We ran PBE on CuV2Se4 (space group Fd-3m, cubic) and found that its electronic density of states near the Fermi level (within about 0.4 eV) is 0.766 states/eV per atom, its DOS spin polarization near E_F is 85.97 % and its largest on-site spin moment is 1.593 Bohr magnetons.
We ran HSE06@PBE on Cd3HgZn2Te6 (space group P3m1, trigonal) (under 1.5 GPa pressure) and found that its calculated band-gap energy is 1.08 eV.
We ran rev-vdW-DF2 on Al2Sn (space group I4/mmm) (remark: doubtful: it relaxed to a cell whose proportions differ from the given one's by over 8%) and found that its stiffness matrix element C13 is 43.54 GPa, its stiffness matrix element C33 is 59.63 GPa, its stiffness matrix element C44 is 6.41 GPa, its polycrystalline Poisson's ratio ν (Hill average) is 0.436, its aggregate compressional wave velocity V_P is 3.625 km/s and its v_t (polycrystal) is 1.219 km/s.
We ran PBEsol on Ba2ZrSnO6 (space group P4/mmm, tetragonal) ((110) in-plane biaxial strain of -2.4%) and found that its length of lattice vector a is 5.832 Å, its cell length c is 4.072 Å, its calculated density is 6.966 g/cc, its mean NN distance is 2.206 Å, its minimum distance from Zr to its nearest neighbors is 2.034 Å and its maximum distance from Zr to its first-shell neighbors is 2.106 Å.
We ran PBEsol on Ge4S5Se2Te (space group Cm, monoclinic) and found that its atomic volume is 20.9 Å^3/atom.
We ran GW (G₀W₀@PBE) on MgZnO2 (space group P3m1) (at 15 GPa) and found that its calculated minimum direct energy gap is 3.878 eV. In the lab, MgZnO2 (alloy, P63mc) shows a band gap of 4.5 eV (film).
We ran GLLB-SC on MgZnCl4 (space group P2/m, monoclinic) (with the lattice vectors of MgCdCl4) and found that its calculated minimum direct energy gap is 6.438 eV.
When Lu4IrAuAg2 (space group R-3m, rhombohedral) (-3.6% [0001] uniaxial strain, lateral dimensions fixed) is calculated with LDA, the electronic density of states near the Fermi level (within about 0.2 eV) is 0.553 states/eV per atom.
When Na2Mn3VO8 (space group R-3m) is calculated with PBEsol, the length of lattice vector a is 5.936 Å, the cell length c is 14.70 Å, the calculated density is 4.329 g/cc, the mean NN distance is 1.970 Å, the minimum distance from V to its nearest neighbors is 1.972 Å and the maximum distance from V to its first-shell neighbors is 1.972 Å.
When GeGaSbS4 (space group I-4m2, tetragonal) is calculated with PBE, the atomic volume is 21.3 Å^3/atom.
When half-Heusler YPtBi is calculated with r2SCAN, the softest optical mode frequency at q = 0 (negative if unstable) is 111.9 cm^-1.
When AlGa3B4N4P4 (space group P-6m2) (+1% biaxial strain in the (0001) plane) is calculated with optB88-vdW, the reciprocal of the direction-averaged inverse hole effective mass is 0.262 m0.
When HfZrAl3C4 (space group P-6m2, hexagonal) is calculated with AM05 (remark: doubtful), the electronic density of states near the Fermi level (within about 0.4 eV) is 0.105 states/eV per atom.
We ran PET-OMAD-S (machine-learned potential) on CaCu5-type SrCu5 (space group P6/mmm, hexagonal) ((0001) biaxial strain, ε_∥ = -3%, ε_⊥ = 0) and found that its ΔE vs. the undeformed cell is 17.70 meV atom⁻¹ and its avg. in-plane stress (+ = tension) is -6.671 GPa.
When In2NiF5 (space group Cmcm, orthorhombic) is calculated with PBE+U, the magnetic moment per atom is 0.00 μB/atom.
When TaWMoS6 (space group P3m1) (+0.75% biaxial strain in the (0001) plane) is calculated with r2SCAN+D3(BJ), the length of lattice vector a is 3.246 Å, the cell length c is 18.25 Å, the calculated density is 6.513 g/cc, the mean NN distance is 2.429 Å, the minimum distance from W to its nearest neighbors is 2.420 Å and the maximum distance from W to its first-shell neighbors is 2.422 Å.